Calculations on InSiSe3 in R-3 (orbitals: In Se Si) with r²SCAN+rVV10 yield a Si p-projected share of the highest occupied states of the isolated monolayer of 0.0 %, an In s-orbital character of the CBM in the freestanding monolayer of 35 %, a relative In-p weight at the conduction band edge of the isolated layer of 0.0 %, a Se s-orbital character of the CBM in the freestanding monolayer of 11 %, a relative Se-p weight at the conduction band edge of the isolated layer of 35 % and a Si s-orbital character of the CBM in the freestanding monolayer of 12 %.

Calculations on RbAgCu2I4 in P2 with HSE06 yield a calculated smallest direct gap of 3.22 eV.

With AFQMC on the volume (against r²SCAN), we obtain for ordered Ba0.75Sr0.25O in Pm-3m an auxiliary-field quantum Monte Carlo correction to the volume of -0.4 %.

Calculations on cobaltous fluoride in P-3m1 with r²SCAN+U (remark: the magnetic order is undecided) yield a net magnetization of 1.00 μB/atom.

With a learned potential, which relaxed it where DFT didn't, we obtain for LiCaVO4 in Imma a volume after relaxation with a machine-learning potential only of 12.50 Å³/atom, a MLIP formation energy of the MLIP-relaxed structure of -2.809 eV per atom and a distance to the convex hull for the structure optimised solely with a machine-learnt potential of 22 meV atom⁻¹.

Calculations on Cs5Mn2O6 in C2/m with r2SCAN yield a maximum on-site magnetic moment of 2.89 μB, a spontaneous magnetization of 0.00 T and a min(E_non-FM) − E_FM of -110 meV per magnetic atom.

In the lab, AgCl (rock-salt, Fm-3m) shows a band gap of 3.2 eV (300 K, indirect). Calculations on AgCl in R3m with HSE06 yield a calculated E_gap of 0.69 eV.

With r2SCAN, we obtain for LaAl4 in I4/mmm a net magnetization of 0.00 μB/atom.

Calculations on Ca2BN2(N3) in R-3m with PET-MAD, harmonic (on a structure that the potential relaxed and DFT didn't) yield a wavenumber of the lowest-lying q = 0 optical phonon computed with an ML potential (negative for an unstable mode) of 45 1/cm, a highest Γ-point phonon frequency without LO-TO splitting (machine-learning potential) of 2208 1/cm, a lowest phonon frequency at cell-doubling wavevectors from a machine-learning potential (negative if imaginary) of 22 1/cm, a largest imaginary phonon frequency from a machine-learning potential (given as negative, 0 if none) of 0 1/cm, a MLIP maximum phonon frequency of 2252 1/cm and a MLIP-predicted mean phonon wavenumber of 508 1/cm.

With PBE, we obtain for Sc2B3C5 in Amm2 a mean atomic volume of 9.1 Å³/atom.

Calculations on NaCoF3 in P21/c with r²SCAN+U yield a density of 3.94 g/cm^3 and a formation energy with respect to competing phases of -8 meV atom⁻¹.

As measured, MgRh6P4 (P-6m2) has a volume of 13.69 Å³/atom (diffraction). Calculations on MgRh6P4 in P-6m2 with PBE yield a mean atomic volume of 14.0 Å³/atom.

With r2SCAN, we obtain for BaYbCdSb2 in Cmc21 a formation energy of -1.05 eV per atom.

With r2SCAN, we obtain for TiMnPd2 in P4/mmm a mean atomic volume of 14.8 Å³/atom.

Calculations on BaCuF4 in Cmcm with HSE06 yield a calculated E_gap of 4.38 eV.

Calculations on ErCoB4 in Pbam with r2SCAN (remark: 4f moments left out; the magnetic order is undecided) yield a maximum on-site magnetic moment of 0.33 μB, a spontaneous magnetization of 0.00 T, a magnitude of the spin polarisation P at the Fermi energy of 0.0 % and a min(E_non-FM) − E_FM of 0.0 meV per magnetic atom.

With r2SCAN, we obtain for La2ReN3 in Immm a calculated E_gap of 0.00 eV.

Calculations on Si2H6BrCl in Cm with r²SCAN+D4 yield a formation energy of -0.31 eV per atom.

Calculations on sodium metathioantimonite in Pc (gap: HSE06, wavelength: 589, thickness: 500) with r²SCAN with independent particles and HSE06's gap, where absorption reaches 1 per μm yield a photon energy at which the absorption coefficient reaches 1 μm⁻¹ of 1.42 eV.

Calculations on ScTiIn2 in P4/mmm with r2SCAN yield a net magnetization of 0.12 μB/atom.

Calculations on CsPb2InSe6 in P1 with HSEsol yield a net magnetization of 0.00 μB/atom.

With r2SCAN, we obtain for Li2Mn5Ga3Al2 in P4/mmm a mean atomic volume of 14.3 Å³/atom.

Calculations on Li3PrSb2 in P-3m1 with r²SCAN+rVV10 yield a density of 4.99 g/cm^3, a formation energy with respect to competing phases of -26 meV atom⁻¹ and a DOS(E_F) of 0.02 per eV per atom.

With r²SCAN+rVV10, we obtain for CrOF in P-3 a mean atomic volume of 10.6 Å³/atom.